compound  space group  system  method  result  measured
C12A7  I-4, No. 82  -  DFT (LDA)  volume 14.0 Å³ per atom  -
monoclinic potassium ytterbium tungstate  -  -  r²SCANh  spin moment of Yb 0.99 μB  -
orthorhombic perovskite terbium scandate  -  -  PBE0  volume 12.3 Å³ per atom  volume 12.39 Å³/atom (diffraction)
hercynite (iron aluminate)  -  -  r²SCAN0  spin moment of Fe 3.34 μB  -
B2 ScIr  Pm-3m  -  BEEF-vdW  lattice constant a 3.235 Å  a = 3.205 Å (CsCl type)
NiAs-type PtSn  P6_3/mmc, No. 194  -  HSE06+D3  lattice constant a 4.064 Å; lattice constant c 5.410 Å  a = 4.103, c = 5.428 Å (NiAs type)
Nb5Ga3 intermetallic  I4/mcm, No. 140  -  PBE0  formation energy -0.47 eV per atom  formation enthalpy -212 kJ/mol (give or take 0.018, by direct synthesis calorimetry)
Mn3B4  Immm  -  MS2  volume 8.0 Å³ per atom  volume 8.24 Å³/atom (diffraction)
L12 FeNi3  -  -  PBE0  isotropic shear modulus 101 GPa; isotropic Young's modulus 257 GPa; isotropic Poisson's ratio 0.269; elastic constant C11 260 GPa; elastic constant C12 149 GPa; elastic constant C13 149 GPa  C11 246 GPa (298 K), C12 148 GPa (298 K)
lithium platinum boride Li2Pt3B  P4_332, No. 212  -  r²SCAN+D3  formation energy -0.61 eV per atom  -
cubic La2O3  Ia-3  -  DFT-PBE  lattice constant a 11.404 Å  a = 11.327 Å (cubic)
bixbyite-type thulium(III) sulfide  -  -  r²SCAN+rVV10  lattice constant a 12.438 Å  a = 12.449 Å (θ, Mn2O3 type)
cerium hexaboride  Pm-3m, No. 221  -  vdW-DF3-opt2  volume 9.9 Å³ per atom  volume 10.11 Å³/atom (100 K, diffraction)
CuAl2O4  Fd-3m  -  HSEsol  calculated least direct gap 2.71 eV  -
C15 TaV2  -  -  r²SCANh  spin moment of Ta 0.05 μB; spin moment of V 0.06 μB  -
ThMn12-type titanium beryllide  -  -  B3LYP  isotropic shear modulus 141 GPa; isotropic Young's modulus 311 GPa; isotropic Poisson's ratio 0.101; elastic constant C11 362 GPa; elastic constant C12 3.9 GPa; elastic constant C13 27.8 GPa  shear modulus 128 GPa (D2b), Young's modulus 282 GPa (D2b), Poisson's ratio 0.099 (D2b)
Ni2MnGa  Fm-3m  -  MS2  volume 11.9 Å³ per atom  -
Na2Ti2As2O  I4/mmm, No. 139  -  optB86b-vdW  volume 17.8 Å³ per atom  -
K4Ge(P2S6)2  C2/c, No. 15  -  HSEsol  volume 26.1 Å³ per atom  volume 25.91 Å³/atom (293 K, diffraction)
LaB4  P4/mbm  -  BEEF-vdW  volume 11.2 Å³ per atom  volume 11.21 Å³/atom (diffraction)
terbium tetraboride  P4/mbm, No. 127  -  DFT (r2SCAN)  elastic constant C44 117 GPa; elastic constant C66 141 GPa  -
inverse spinel copper ferrite  Imma, No. 74  -  HSEsol  spin moment of Cu 0.71 μB; spin moment of Fe 3.96 μB  -
rock-salt SrSe  Fm-3m  -  PBE0  TO phonon at Γ 134 cm⁻¹  zone-centre TO phonon 141 cm⁻¹
orthorhombic Ni4B3  -  -  optB88-vdW  volume 8.5 Å³ per atom  volume 8.36 Å³/atom (diffraction)
europium gallium selenide EuGa2Se4  Fddd, No. 70  -  DFT-PBE  formation energy -1.03 eV per atom  -
bcc cesium  -  -  LAK  net magnetic moment 0.21 μB per atom  -
tetragonal bismuth oxybromide  -  r2SCAN+rVV10 optimized structure  hybrid DFT (HSE06)  calculated band gap 3.04 eV  band gap 2.75 eV
rock-salt NbC  Fm-3m  -  DFT-PBEsol  formation energy -0.62 eV per atom  formation enthalpy -138 kJ/mol (298 K)
PdSe  P42/mbc  -  r²SCAN+rVV10  volume 19.8 Å³ per atom  volume 19.50 Å³/atom (153 K, diffraction)
cotunnite-type SnCl2  Pnma  on the r2SCAN+rVV10 structure  PBE0  calculated least direct gap 4.86 eV  band gap 3.9 eV (300 K, diffuse reflectance)
magnesium tetraboride  Pnma, No. 62  -  rVV10  volume 9.0 Å³ per atom  volume 9.04 Å³/atom (diffraction)
hexagonal dinickel phosphide  -  -  HSEsol  spin moment of Ni 0.00 μB  -